Simulation summary

Within GGA-PBE, HfSi2O6 in C222 (+3.6% shear strain between [100] and [010]) is found to have a calculated E_g^dir of 5.327 eV. Within GGA-PBEsol, a 2D slab of ZrTiSnS6 (zirconium titanium tin sulfide) is found to have a calculated E_g^dir of 0.899 eV. Within SCAN, Al2TeSe in R3m is found to have a calculated E_g^dir of 1.801 eV. Within HSE06@PBE, a 2D slab of SnSSe is found to have a calculated E_g^dir of 1.593 eV. Within HSE06@PBE, AuAsSn2O6 in Pmm2 is found to have a calculated E_g^dir of 1.561 eV. rhombohedral Ba2BiTaO6 (+1.5% biaxial strain in the (10-10) plane) was studied in PBE0@PBE, where its calculated E_g^dir equals 4.250 eV. Measurements on Ba2BiTaO6 (R-3) find a band gap of 3.2 eV (film, 40 nm, optical absorption). Within r²SCAN, PbSnO3 in Amm2 (-2% uniaxial strain along [001]) is found to have a calculated E_g^dir of 2.652 eV. Experiment gives unstrained PbSnO3 (Fd-3m) a band gap of 2.8 eV (powder, UV-vis diffuse reflectance). t-zirconium dioxide (at 7.5 GPa) was studied in GGA-PBE, where its calculated E_g^dir equals 4.200 eV. Experiment gives ZrO2 (tetragonal, P42/nmc) a smallest direct gap of 5.87 eV (film, nanostructure, 5 nm layers in Al2O3 nanolaminate, Al2O3 absorption subtracted, optical transmission and reflection). MgGa2GeN4 in I-4 (+1.5% biaxial strain in the (110) plane) was studied in PBE0@PBE, where its calculated E_g^dir equals 3.612 eV. beta-tridymite silica was studied in DFT-LDA, where its calculated E_g^dir equals 6.580 eV. Measurements on SiO2 (P42/mnm) find an optical gap of 8.75 eV (single crystal, 290 K, optical absorption threshold). Within HSE, BaPbZr2O6 (barium lead zirconium oxide) in P4/mmm is found to have a calculated E_g^dir of 4.870 eV. Within GW (G₀W₀@PBEsol), Zn3S2Se in P3m1 (-1.2% biaxial strain in the (11-20) plane) is found to have a calculated E_g^dir of 2.328 eV. Within HSE06@PBE, LaPb2TaO6 in R-3 is found to have a calculated E_g^dir of 4.054 eV. Sc2InGa2N5 (scandium indium gallium nitride) in R-3m (+0.75% biaxial strain in the (0001) plane) was studied in LAK, where its calculated E_g^dir equals 2.178 eV. Within GGA-PBE, PZT 50/50 (Pb2ZrTiO6) in R3m (-0.5% biaxial strain in the (0001) plane) is found to have a calculated E_g^dir of 2.848 eV. Within HSE, brookite TiO2 in Pbca (-3% uniaxial strain along [001], other dimensions held) is found to have a calculated E_g^dir of 3.778 eV. As measured, unstrained TiO2 (brookite, Pbca) has a band gap of 3.2 eV.